[DFT-PBEsol] MgZnO₂ (P3m1, no. 156), neutral O self-interstitial (Oᵢ), 36-atom cell, from the pure elements: formation energy = 1.55 eV
[HSE06@PBE] α-HGaO₂(010) surface, 7.4 Å film: calculated lowest direct bandgap = 4.328 eV [experiment: HGaO2 (Pnma): band gap 5.27 eV (film)]
[DFT-r2SCAN] rock salt aluminum nitride, Si replacing Al (Si_Al), 1 in 27: substitution energy = 5.12 eV
[DFT-r2SCAN] hafnium titanate (P2₁2₁2, no. 18), Ga replacing Ti (Ga_Ti), 1 in 4: total spin moment per cell = 1 μB, maximum site-projected spin moment = 0.203 μB
[r²SCAN+D3(BJ)] Li3As (P6/mmm), (11-20) surface, 9.0 Å film: EA = 2.73 eV
[DFT-PBEsol] CdHgZn2S4 (P3m1), As substituting for S (next to 1 Hg and 3 Zn), under +2.4% of biaxial strain in the (0001) plane, 25% As: lattice constant a = 4.039 Å, cell length c = 13.25 Å, ⟨dNN⟩ (dopant site, 4-fold coordination) = 2.508 Å, change in average atomic volume = 2.956 %
[DFT-PBE] IrNiSi₂(010) surface (Pmc2₁, no. 26), 17.9 Å film: electronic DOS in a window of about ±0.2 eV centered on the Fermi energy = 0.330 states/eV per atom
[optB88-vdW] ZrW₃Te₈ (Pm, no. 6): electronic DOS in a window of about ±0.4 eV centered on the Fermi energy = 0.485 states/eV per atom
[HSE06@PBE] Ga₂TeSe (R3m, no. 160), isolated sheet, 4 layers (remark: doubtful): E_vac − E_VBM = 4.60 eV
[DFT-PBEsol] IrCu₂Al₃ (Cmmm, no. 65): lattice constant a = 4.199 Å, unit-cell parameter b = 12.54 Å, cell length c = 2.978 Å, density = 8.477 g/cc, nearest-neighbor distance averaged over all atoms = 2.554 Å, min. internuclear distance = 2.550 Å
[WC] MoSTe (R3m, no. 160), isolated sheet, 3 layers (remark: doubtful): work function = 3.50 eV
[DFT-PBEsol] HZO(100) surface (I4̄m2, no. 119), 6.0 Å film: EA = 2.84 eV
[EAM (force field)] NiAu (P4/mmm), (110) surface, 10.4 Å film: E_surf = 1.31 J m⁻²
[DFT-PBE] GaAl₂N₃ (P3m1, no. 156), neutral N-site vacancy (V_N) (site 1 of 6), 48-atom cell (remark: doubtful): total spin moment per cell = 0.125 μB, maximum site-projected spin moment = 0.017 μB
[PBE+D3(BJ)] tetragonal tin monoxide, isolated sheet, 2 layers: energy of cleavage = 0.57 J m⁻²
[DFT-r2SCAN] geversite (platinum diantimonide), neutral antisite Sb on the Pt sublattice (Sb_Pt), 24-atom cell: mean outward relaxation of the nearest neighbours around the defect = 0.178 Å, largest displacement of a host atom = 0.181 Å